First-principles data

PBE+D3(BJ) run on Bi5SbTe5Se (space group P3m1) finished: formation enthalpy = -0.20 eV per atom
PBEsol run on ordered Na0.5Li0.5AgCl2 (space group Pmm2), Pb substitutional on Li, substitution level 1/4 finished: substitution energy = 3.02 eV
GLLB-SC run on (10-10) NiAs-type MgTe surface, 7.2 Å thick film finished: computed minimum vertical band gap = 3.675 eV; vs measured: bulk MgTe (F-43m): band gap 3.5 eV (quoted in the Experimental column of Table 1)
r2SCAN run on ordered Hf0.5Ti0.5Ge0.5Si1.5, (100)-cut slab, ~9 Å thick, indexed on the ordered crystal's axes, outermost Ge replaced by Sn finished: electronic DOS in a window of about ±0.2 eV centered on the Fermi energy = 0.486 states/eV per atom
Stillinger-Weber (force field) run on ordered ZnSe0.2Te0.8 (space group I-4) finished: B0 = 62 GPa
SCAN run on NaTl-type ZnLi (remark: doubtful: it includes the strain energy of another functional's geometry) finished: formation enthalpy = -0.25 eV per atom
RPBE run on (010) ZnCd2Te3 surface (space group Imm2), 13.5 Å thick film finished: ionization potential (IP) = 5.12 eV
MACE-MPA-0 (machine-learned potential) run on LuScTa2O8 (space group P2), neutral Sc-on-Ta antisite (site 2 of 2), 24-atom cell, from the pure elements finished: E_f = 3.62 eV